First-principles data

The (010) surface plane of intermetallic Sr2PdAuIn4 (Amm2) (6.8 Å thick layer) was studied in r2SCAN, where its E_surf equals 0.87 J/m². The (110) surface plane of intermetallic Ti2FePt (P4/mmm) (10.1 Å thick layer) was studied in mBEEF, where its electron work function equals 4.37 eV. Within r2SCAN, a neutral C vacancy (V_C) (site 1 of 2) in Ge2Si2C (Cm) (50-atom supercell) is found to have a mean outward displacement of first-shell atoms from the defect site of -0.175 Å and a maximum atomic displacement in the host lattice of 0.888 Å. Substitutional P on the S site (P_S) (site 2 of 6) in Hf5S6Te4 (P3m1) (1/18 substitution) was studied in r²SCAN+D3(BJ), where its a-axis lattice constant equals 3.750 Å, its unit cell dimension c equals 31.18 Å, its mean dopant-site bond length (CN = 3) equals 2.551 Å and its volumetric strain based on volume per atom equals -0.519 %. Within HISS, the (11-20) surface plane of BaPtTeO6 (P312) (7.9 Å thick layer) (remark: doubtful: the cells may differ in a second way, such as a distortion that only some of them made, so their differences needn't come from the stated change) is found to have a calculated VBM–CBM gap of 2.93 eV. Within rVV10, a two-dimensional (2D) nanosheet of Sn2HfSiO6 (R3) (thickness of 3 layers) is found to have a cleavage energy Ecl of 0.36 J/m². Within OFR2, substitutional Sn on the In site (Sn_In) in magnesium zirconium indium carbide (MgZr4InC2) (P-6m2) (1/4 substitution) is found to have an electronic DOS in a window of about ±0.4 eV centered on the Fermi energy of 0.534 states/eV per atom. Within r2SCAN, substitutional Ga on the Al site (Ga_Al) in intermetallic VAl12 (Im-3) (1/24 substitution) is found to have a substitutional energy of 0.04 eV. Within HSE06, a (100)-oriented film of intermetallic YPd2Ga (approximately 7 Å thick) is found to have an electron work function of 4.27 eV. Within LDA, a neutral I vacancy (V_I) in rubidium manganese iodide (Rb2MnI6) (Fm-3m) (36-atom supercell) (remark: doubtful: the moment doesn't fit the electron count, so bands are partly filled on this k-mesh) is found to have a calculated energy gap between occupied and unoccupied states of 0.000 eV. magnesium titanium hydride (Mg7TiH16) (Fm-3m) was studied in r2SCAN (remark: doubtful), where its spin polarisation of the electronic states near the Fermi level equals -10.38 %. intermetallic Ru3RhPt (P3m1) was studied in PET-MAD-S 1.6 (machine-learned potential), where its K0 equals 270 GPa. Substitutional F on the O site (F_O) in strontium copper oxide (SrCu7O12) (Im-3) (1/24 substitution) was studied in HISS (remark: doubtful: the cell isn't fully relaxed), where its electronic DOS in a window of about ±0.4 eV centered on the Fermi energy equals 0.083 states/eV per atom. The (100) surface of Si7C (I-42m) (12.9 Å film) was studied in HISS (remark: doubtful: it includes the strain energy of another functional's geometry), where its E_surf equals 2.09 J/m². Within PBEsol, Ag substituting for Pt (next to 6 Al, 2 Ni and 4 Pt) in Pt3NiAl2 (C2/m) (1 in 18) is found to have a substitutional energy of 1.40 eV. A neutral Mo vacancy in Nb4MoSi3 (C2/c) (32-atom cell) was studied in r2SCAN, where its electronic DOS in a window of about ±0.4 eV centered on the Fermi energy equals 0.574 states/eV per atom. Within r2SCAN, substitutional Cr on the W site (Cr_W) in zinc tungsten fluoride (ZnWF6) (R-3) (1/4 substitution) is found to have an electronic DOS in a window of about ±0.4 eV centered on the Fermi energy of 0.228 states/eV per atom, a spin polarisation of the electronic states near the Fermi level of 100 %, a total spin moment per cell of 8 μ_B and a maximum atom-resolved spin moment of 2.577 μ_B. A neutral C interstitial in Ir7Zn (Fm-3m) (32-atom cell, Ir-rich) was studied in rev-vdW-DF2 (remark: doubtful: it includes the strain energy of another functional's geometry), where its E_f equals 1.67 eV. intermetallic Nb3V5Pd (Imm2) was studied in WC (remark: doubtful: it includes the strain energy of another functional's geometry), where its ΔE_mix vs. I4/mmm Nb8Pd and I4/mmm V8Pd equals 56.34 meV per atom. Within PBEsol, a (001)-oriented film of ferrous fluoride (approximately 10 Å thick, with Cl on the outermost F sites) is found to have a calculated VBM–CBM gap of 0.34 eV. Within PBEsol, a (100)-oriented film of intermetallic CaMgPt2Al (approximately 10 Å thick, with Ga on the outermost Al sites) (remark: doubtful) is found to have an electronic DOS in a window of about ±0.2 eV centered on the Fermi energy of 0.399 states/eV per atom. Within r²SCAN+D3(BJ), a two-dimensional (2D) nanosheet of Ti2Sn3SSe9 (Cm) (thickness of 2 layers) is found to have an electron work function of 6.04 eV. Ba4GaO (Pmn21) was studied in PBEsol, where its min. optical phonon freq. at Γ (imag. as negative) equals 18.47 1/cm. Experiment gives Sr2SnO4 (Cmce) an optical gap of 4.6 eV (roughly, at an unstated temperature, by optical absorption). K2NiF4-type strontium orthostannate (I4/mmm) was studied in HSE06, where its calculated VBM–CBM gap equals 4.53 eV. Within r²SCAN+SOC, the (100) surface of TaGeSb (P4/nmm) (5.6 Å film) is found to have a calculated VBM–CBM gap of 0.00 eV. Within HISS, the (11-20) surface plane of gadolinium copper oxide (GdCuO2) (R-3m) (7.2 Å thick layer) is found to have an electron affinity of 1.30 eV. LiFePb2O6 (R3) was studied in optB88-vdW, where its electronic DOS in a window of about ±0.4 eV centered on the Fermi energy equals 0.321 states/eV per atom, its spin polarisation of the electronic states near the Fermi level equals -71.62 % and its maximum atom-resolved spin moment equals 1.288 μ_B. The (100) surface of Co3Pt4Ni (I4/mmm) (9.4 Å film) was studied in PBEsol, where its net magnetic moment μ equals 1.01 μB/atom. intermetallic Ru2RhCo3 (P3m1) was studied in r2SCAN, where its shear sound speed (polycrystalline) equals 3.238 km s⁻¹ and its elastic Debye temperature θD equals 465.9 K. The (11-20) surface plane of barium platinum aluminum phosphide (Ba2Pt6AlP) (R-3m) (13.1 Å thick layer) was studied in r2SCAN, where its calculated VBM–CBM gap equals 0.00 eV. A (10-10)-oriented film of iron diboride (approximately 10 Å thick) was studied in LDA, where its electronic DOS in a window of about ±0.2 eV centered on the Fermi energy equals 0.417 states/eV per atom, its spin polarisation of the electronic states near the Fermi level equals -7.01 % and its maximum atom-resolved spin moment equals 0.574 μ_B. Within PBEsol, a neutral Si vacancy in Pd8Si2P (P-1) (33-atom cell, from the pure elements) is found to have an E_f of 3.09 eV.